Computed values

Calculations on lanthanum hydroxide oxide (P21) with r2SCAN+D4 yield a formation energy from the elements of -2.8 eV atom⁻¹.
Calculations on ReVBr6 (P-31m) with r2SCAN+U+rVV10 yield a formation energy from the elements of -0.7 eV atom⁻¹.
With r2SCAN+rVV10, we obtain for Sr4Ni11O25 (P-1) a formation energy from the elements of -1.5 eV atom⁻¹.
Calculations on thallium calcium chloride (Pnma) with r2SCAN+rVV10 yield a formation energy from the elements of -2.2 eV atom⁻¹.
With HSE06+D3, we obtain for thallium monochloride (Pm-3m) a formation energy from the elements of -1.1 eV atom⁻¹. In the lab, it shows a formation enthalpy of -204 kJ/mol (CsCl type).
With r²SCAN, we obtain for ZnAuLaGe (Cmcm) (spin polarisation off) a formation energy from the elements of -0.7 eV atom⁻¹.
With r2SCAN+rVV10, we obtain for vanadium(III) oxyfluoride (P21/c) a formation energy from the elements of -3.0 eV atom⁻¹.
With r2SCAN+rVV10, we obtain for PdNa2Br6 (C2/m) a formation energy from the elements of -0.9 eV atom⁻¹.
Calculations on Tl2OsFeSc4 (P4/mmm) with r²SCAN yield a formation energy from the elements of -0.3 eV atom⁻¹.
Calculations on CdMgCs (I-42m) with r²SCAN yield a formation energy from the elements of 0.1 eV atom⁻¹.
With GGA-PBE, we obtain for corundum-type In2O3 (R-3c) a formation energy from the elements of -1.5 eV atom⁻¹. Measurements on In2O3 (R-3c) find a formation enthalpy of -925.92 kJ/mol, or -1.9193 eV/atom (α, 298 K).
Calculations on PdSeS (Pca21) with r2SCAN+rVV10 yield a formation energy from the elements of -0.3 eV atom⁻¹.
Calculations on CrCm6O12 (R-3) with r²SCAN yield a formation energy from the elements of -3.1 eV atom⁻¹.
With r²SCAN, we obtain for PtMo (P4/mmm) a formation energy from the elements of -0.3 eV atom⁻¹.
Calculations on lithium metavanadate (P21/m) (spin polarisation off) with r²SCAN yield a formation energy from the elements of -2.4 eV atom⁻¹.
With r²SCAN, we obtain for MnRhIr2Si2 (Pmn21) a formation energy from the elements of -0.7 eV atom⁻¹.
Calculations on AlGa2ZnNiGd (Cmcm) with r2SCAN+rVV10 yield a formation energy from the elements of -0.5 eV atom⁻¹.
Calculations on VCaLiO4 (Imma) with r²SCAN yield a formation energy from the elements of -2.9 eV atom⁻¹.
With r2SCAN+U, we obtain for GeO2 (I41/amd) (no spin) a formation energy from the elements of -1.8 eV atom⁻¹. Measurements on GeO2 (P3221) find a formation enthalpy of -554.6 kJ/mol, or -1.916 eV/atom (powder, 298 K, fluorine combustion calorimetry).
With GGA-PBE, we obtain for AlSiO6P (I222) a formation energy from the elements of -2.6 eV atom⁻¹.
With r2SCAN+rVV10, we obtain for ZnTbCsSe3 (Cmcm) a formation energy from the elements of -1.7 eV atom⁻¹.
With r²SCAN, we obtain for SrCaSiO4 (Pnma) a formation energy from the elements of -3.3 eV atom⁻¹.
Calculations on CrAgCs2Cl6 (P-3m1) with r2SCAN+U yield a formation energy from the elements of -1.7 eV atom⁻¹.
Calculations on CrTiAs (P-62m) with LDA yield a formation energy from the elements of -0.7 eV atom⁻¹.
With r²SCAN, we obtain for α-VBiPbO5 a formation energy from the elements of -1.9 eV atom⁻¹.
With r²SCAN, we obtain for zirconium nickel stannide (P63/mmc) a formation energy from the elements of -0.5 eV atom⁻¹.
With r2SCAN+U, we obtain for CrMn4O8 (Cm) a formation energy from the elements of -2.0 eV atom⁻¹.
With r²SCAN, we obtain for Sc3YGe2 (P4/nmm) a formation energy from the elements of -0.8 eV atom⁻¹.
Calculations on BaSiB2O6 (P21/c) with r²SCAN yield a formation energy from the elements of -2.9 eV atom⁻¹.
Calculations on cadmium tellurite (Pnma) with r2SCAN+rVV10 yield a formation energy from the elements of -1.3 eV atom⁻¹. Experiment gives CdTeO3 (amorphous) a formation enthalpy of -618 kJ/mol, or -1.28 eV/atom.
With r²SCAN, we obtain for In6Co5Rb (P6/mmm) a formation energy from the elements of 0.1 eV atom⁻¹.
Calculations on VPO4·H2O (C2/c) with r2SCAN+U+rVV10 yield a formation energy from the elements of -2.1 eV atom⁻¹.